RhPt (R-3m), +3.38% shear strain between [0001] and [11-20] by SCAN → DOS near E_F (about ±0.2 eV) 1.535 states/eV per atom, mean Fermi speed 4.659 10⁵ m/s, strain energy per atom 5.593 meV atom⁻¹, shear component of the stress tensor 4.200 GPa
B2 RhFe by DFT (r2SCAN) → mean atomic volume 13.4 Å^3/atom; vs experimental value: volume = 13.41 Å³/atom (diffraction)
tetragonal InTi (P4/mmm) by PW91 → formation energy from the elements -0.16 eV/atom
trigonal CdHgSTe (P3m1), lattice fixed to that of HgZnSTe by DFT-PBEsol (remark: without LO-TO splitting) → top zone-centre optical mode 300 cm^-1
tetragonal FeLaSi (P4/nmm), ε = -4.5% along [001], all other strain components zero by DFT-PBEsol → lowest zone-center optical phonon frequency (negative if imaginary) 99.73 cm^-1
tetragonal GaInSe₂ (P4/ncc) by DFT (LDA) (remark: doubtful: it includes the strain energy of another functional's geometry) → E − E(P3m1) 4.21 meV atom⁻¹
monoclinic TiLi₄CO₆ (C2), ε_biax = -2% in the (001) plane by DFT (r2SCAN) (remark: doubtful) → hole effective mass (harmonic mean over directions) 2.247 mₑ
WSSe, sheet, -0.75% uniaxial strain along a shortest lattice vector by PW91 → calculated band gap E_g 1.80 eV
trigonal Al₂Co₉Ni (P3̄m1), P = 2.5 GPa by DFT-PBEsol → total magnetic moment per atom 1.09 μB per atom
trigonal Cd₃S₂Se (P3m1), ε_[0001] = -1%, uniaxial by MACE-MPA-0 (machine-learned potential) → strain energy per atom 0.519 meV atom⁻¹, uniaxial stress (tension positive) -0.584 GPa
monoclinic Pt₂TiSe₄Te₂ (C2/m) by DFT-PBE (remark: doubtful: it includes the strain energy of another functional's geometry) → formation energy from the elements -0.47 eV/atom
monoclinic HfGe₂TiO₈ (C2/m), (010)-plane biaxial strain: +2%, cell clamped out of plane by GLLB-SC → hole effective mass (harmonic mean over directions) 2.085 mₑ